DFT results

Ge3Si [No. 115] / HSE06 / calculated bandgap: 0.9 eV
Al5Ge3 (aluminum germanide) [No. 63] / r2SCAN / mass density: 3.87 g/cm^3 / ΔE vs. competing phases: 91 meV atom⁻¹ / cohesive energy: 3.61 eV atom⁻¹ / density of states at the Fermi energy: 0.31 per eV per atom
ZnSn2O5 (zinc tin oxide) [No. 31] / HSE06 / ΔH_f: -1.6 eV atom⁻¹
OsBeGe [Fdd2], start: r²SCAN / GW (G0W0@r²SCAN) / calculated bandgap: 1.3 eV
Ti4MoAl intermetallic [No. 65] / r2SCAN / ΔE vs. competing phases: 31 meV atom⁻¹ / density of states at the Fermi energy: 0.81 per eV per atom
Mg2HfZr3N6 (magnesium hafnium zirconium nitride) [No. 194] / r2SCAN / mass density: 6.99 g/cm^3 / ΔE vs. competing phases: 22 meV atom⁻¹ / cohesive energy: 6.38 eV atom⁻¹ / density of states at the Fermi energy: 0.08 per eV per atom
AgNO3 (silver nitrate) [No. 161] / HSE06+D3 / total magnetic moment per atom: 0.0 μB per atom
Ta2WB2 (tantalum tungsten boride) [No. 127] / r2SCAN / mass density: 15.49 g/cm^3 / ΔE vs. competing phases: -24 meV atom⁻¹ / cohesive energy: 7.98 eV atom⁻¹ / density of states at the Fermi energy: 0.19 per eV per atom
CdZn3Sb8O16 [No. 16] / r2SCAN / modulus of elasticity in shear: 19 GPa / Young's modulus E: 47 GPa
Y2O3 (yttrium oxide) [No. 167] / r2SCAN / B_0: 148 GPa [experimental value: Y2O3 (Ia-3): bulk modulus 146 GPa (powder, equation of state)]
PtTe5 [C2/m] / r²SCAN+rVV10 / ω_p,mid/ω_p,max (principal values): 0.43 / flat-surface absorptance averaged over the solar spectrum: 23 % / light transmittance τ_v of a layer of thickness 10 nm under daylight illumination: 27 % / −ε_1/ε_2 at 532 nm: 1.43 / power reflection coefficient at 532 nm: 75 % / reflectivity difference ΔR between polarisations at λ = 532 nm: 10 points
LiBiS2 (lithium bismuth sulfide) [No. 62] / HSE06 with independent particles, at long wavelengths / zero-frequency IPA birefringence from the HSE06 band structure: 0.197 / zero-frequency refractive index n(0) from HSE06 bands in the IPA: 2.63
Sr2Pr3As4Br [No. 166] / r²SCAN+rVV10 / mean atomic volume: 30 Å³/atom
HgZnSi2As4 [No. 82] / QSGW / calculated bandgap: 1.9 eV
BiBr3 (bismuth bromide) [No. 167] / r2SCAN / mass density: 5.39 g/cm^3 / ΔE vs. competing phases: 42 meV atom⁻¹ [experimental value: BiBr3 (P21/c): density 5720 kg/m³ (298 K)]
NaLiMo2O2Br2F8(10-2) surface [No. 2] / r²SCAN+rVV10 / surface energy γ: 0.2 J m⁻²
Cu3GeTe2 [No. 194] / r2SCAN / mass density: 7.00 g/cm^3 / cohesive energy: 3.31 eV atom⁻¹ / density of states at the Fermi energy: 0.377 per eV per atom
Sr2PtAs2 (strontium platinum arsenide) [No. 36], temperature: 600, bands: hse06, carriers: holes, doping: 19 / r²SCAN's bands fitted to HSE06's (with spin-orbit coupling) / HSE06+SOC band gap of the bands used: 1.07 eV
Y2Sc4SiS5(131) surface [No. 12] / PBEsol / surface energy γ: 0.7 J m⁻²
Ti3O2 [R-3c] / r2SCAN / ΔH_f: -2.3 eV atom⁻¹
CaOs2O6 (calcium osmium oxide) [No. 136], temperature: 300, grain: 50 / Boltzmann equation in r²SCAN / average phonon linewidth-to-frequency ratio at 300 K from the Boltzmann transport equation with r2SCAN: 0.92 % / fraction of the phonon thermal conductivity carried by interband tunneling at 300 K (r2SCAN BTE): 1.24 %
Er3Ru4Al12 intermetallic [No. 194] / r2SCAN / modulus of elasticity in shear: 81 GPa / Young's modulus E: 202 GPa
Zr2CdC [R-3m], spin-orbit: if heavy / r2SCAN / r2SCAN resistivity of a square wire of width 8 nm at 300 K, including any spin-orbit correction: 43.7 μΩ cm
MgZnO2 (magnesium zinc oxide) [No. 62] / r²SCAN+rVV10 / total magnetic moment per atom: 0.0 μB per atom
AgCdAuGeTe4(121) surface [No. 82] / r2SCAN / surface energy γ: 0.3 J m⁻²
Al28Si6P21 [No. 115] / r2SCAN / calculated bandgap: 0.0 eV
NiTiGe2O7 [No. 1] / r²SCAN+U / mass density: 4.79 g/cm^3 / ΔE vs. competing phases: 41 meV atom⁻¹
AlSiCN [P3m1] / r2SCAN / calculated minimum direct energy gap: 4.82 eV
HfTiSi [P-62m] / r2SCAN / room-temperature resistivity: 28 μΩ cm
LuHfPt2Sn2 intermetallic [No. 122] / r2SCAN / total magnetic moment per atom: 0.0 μB per atom
TaMoN (tantalum molybdenum nitride) [No. 129] / r²SCAN, with independent particles / Im(ñ) of the film at 365 nm: 2.50 / Re(ñ) of the film at 365 nm: 3.79
Cd2ZnAs6 [F222], temperature: 300 / Boltzmann equation in r²SCAN+rVV10 / isotropic average of the lattice thermal conductivity tensor at 300 K (Boltzmann transport, r2SCAN meta-GGA): 2.29 W/mK / r2SCAN BTE phonon thermal conductivity κ_ph in the direction of poorest heat conduction at 300 K: 1.87 W/mK / max-to-min anisotropy ratio of the phonon thermal conductivity at 300 K from r²SCAN BTE calculations: 1.68 / average phonon linewidth-to-frequency ratio at 300 K from the Boltzmann transport equation with r2SCAN: 2.05 %